DFT results

- Ge3SiTiW [Cm]: r²SCAN EPC constant λ 0.287, electron mean free path at 300 K 10.87 nm
- Ag2GePbS2Se2 [C2]: HSE06 cell volume per atom 25.2 A^3/atom
- In2Si [I4/mcm]: rMS-RPBEl calculated Eg 0.00 eV
- Be2CdS4Te2Zn3 [P1]: LDA (remark: doubtful: it includes the strain energy of another functional's geometry) heat of formation -0.68 eV per atom
- AuNi [P4/nmm], at a pressure of 8 GPa: r2SCAN+rVV10 D(E) averaged from about 0.2 eV below to about 0.2 eV above EF 0.701 states/eV per atom, Fermi-surface average of vF 3.378 10⁵ m/s, spin polarization near the Fermi level -61.22 %, largest single-site spin moment (m_max) 0.657 Bohr magnetons
- WMoRuNi [P-1]: PBEsol cell volume per atom 13.6 A^3/atom
- BInN2 [P-4m2], uniaxially strained by +3% along [001]: PBEsol cell volume per atom 10.0 A^3/atom
- Fr3LuF6 [I4/m]: BEEF-vdW (remark: doubtful) mh* (harmonic average over directions) 3.548 mₑ
- NbO8YZr2 [I-4]: HSE06 calculated direct band gap 5.274 eV
- SnGe2SiO8 [Immm]: PBEsol cell volume per atom 9.7 A^3/atom
- AlB2GaInN5 [Cm]: DD-r2SCANH calculated direct band gap 3.736 eV
- Al2CuTi [P4/mmm]: OFR2 D(E) averaged from about 0.2 eV below to about 0.2 eV above EF 0.458 states/eV per atom, Fermi-surface average of vF 4.653 10⁵ m/s
- Pb5Se4Te [C2/m]: GFN1-xTB (tight binding) cell volume per atom 26.7 A^3/atom
- Ba2O5Sc2 [P4/mmm], at a pressure of 6 GPa: LDA lowest zone-center optical phonon frequency (negative if imaginary) 94.20 cm-1
- HfNiZn [I4mm]: optPBE-vdW calculated Eg 0.00 eV
- PuCl3 [P63/m], +1.5% biaxial strain in the (0001) plane: BLYP+U (remark: doubtful) D(E) averaged from about 0.2 eV below to about 0.2 eV above EF 1.133 states/eV per atom, spin polarization near the Fermi level 100 %
- CNi2 [Pnnm]: PBEsol (remark: without LO-TO splitting) highest-frequency Γ mode without LO–TO splitting 687 cm-1
- Br2HLu [P63/mmc]: vdW-DF-C09 cell volume per atom 20.2 A^3/atom
- Be2CdHgS4 [I-4]: r²SCAN electron band mass 0.27 mₑ
- rock-salt scandium monoselenide: LDA D(E) averaged from about 0.2 eV below to about 0.2 eV above EF 0.559 states/eV per atom, Fermi-surface average of vF 6.974 10⁵ m/s
- In2Se (indium(I) selenide) [P-3m1], (11-20) in-plane biaxial strain of -1.5%, no out-of-plane cell relaxation: HSEsol (remark: without LO-TO splitting) highest-frequency Γ mode without LO–TO splitting 138 cm-1
- AgFSeSn [P4/nmm]: LDA calculated Eg 0.84 eV
- Ge6SiSn [P3m1]: PET-MAD-S 1.6 (machine-learned potential) cell volume per atom 24.1 A^3/atom
- rock-salt strontium oxide [Fm-3m], at a pressure of 4 GPa: HSE06@PBE calculated Eg 5.00 eV; vs measured: SrO (Fm-3m) at ambient pressure: band gap = 5.7 eV